Computed values

SevenNet-0 (machine-learned potential) gives Hg2SnPbAs4 (I-42m) a C44 of 10.84 GPa, a Voigt-Reuss-Hill Poisson ratio ν_VRH of 0.398, a longitudinal wave velocity of the polycrystalline aggregate of 2.800 km/s, a polycrystalline transverse sound velocity of 1.154 km/s and a θ_D from elastic constants of 123.5 K. HSE06 hybrid DFT predicts that TiHf2Al (P4/mmm, tetragonal) has a calculated band gap of 0.00 eV. PET-OMat-S (machine-learned potential) predicts that AgInSn (Amm2) (remark: doubtful: it relaxed to a cell whose proportions differ from the given one's by over 8%) has a bulk modulus K of 46 GPa. rMS-RPBEl gives Al2SeSCl2 (P-1) (remark: doubtful) an effective mass of electrons of 0.49 m₀. DFT (PBEsol) predicts that ScLiTe2 (P-3m1, trigonal) has an atomic volume of 24.7 Å3/atom. r2SCAN meta-GGA predicts that ordered W0.5Mo0.5Pt (P4/mmm, tetragonal) (remark: without LO-TO splitting) has a top zone-centre optical mode of 220 cm^-1. r2SCAN meta-GGA gives ordered Mg0.5Zn0.5Se (R3m, rhombohedral) (-1.2% (0001) biaxial strain) an out-of-plane strain normal to (0001) of 0.836 %. DFT (PBEsol) gives NbW3 (P4/mmm) a bulk modulus K of 287 GPa. SOGGA predicts that Zn3BeS3Se (R3m, rhombohedral) has a directionally averaged hole effective mass (harmonic mean) of 0.436 m₀. LAK gives Li2PtO3 (C2/m) (+2.25% uniaxial strain along [100], other dimensions held) a calculated band gap of 2.44 eV. When unstrained Li2PtO3 (C2/m) is measured, the band gap is 2.3 eV (UV-visible reflectance). HSE06 hybrid DFT predicts that NbTa5N6 (P-6, hexagonal) has a calculated band gap of 0.00 eV. rev-vdW-DF2 predicts that In3BN2P2 (P-4m2, tetragonal) has a lowest zone-center optical phonon frequency (negative if imaginary) of 74.58 cm^-1. HSE06 hybrid DFT predicts that Sc2WN4 (Fddd) has an atomic volume of 12.9 Å3/atom. HSE06 hybrid DFT gives Al2PtIr (P4/mmm, tetragonal) a density of states N(E) averaged over approximately E_F ± 0.2 eV of 0.164 states/eV per atom, a Fermi velocity averaged over the Fermi surface of 12.78 10⁵ m/s, a VRH shear modulus G of 116.3 GPa, a Young's modulus (Voigt–Reuss–Hill average) of 298.9 GPa, a C11 of 367.7 GPa and a C12 of 181.3 GPa. DFT-LDA gives Sr2In2Si2PN5 (P1) (remark: doubtful: it includes the strain energy of another functional's geometry) a formation energy per atom of -0.88 eV atom⁻¹. TASK gives BVO4 (I41/amd, tetragonal) a directionally averaged hole effective mass (harmonic mean) of 1.838 m₀.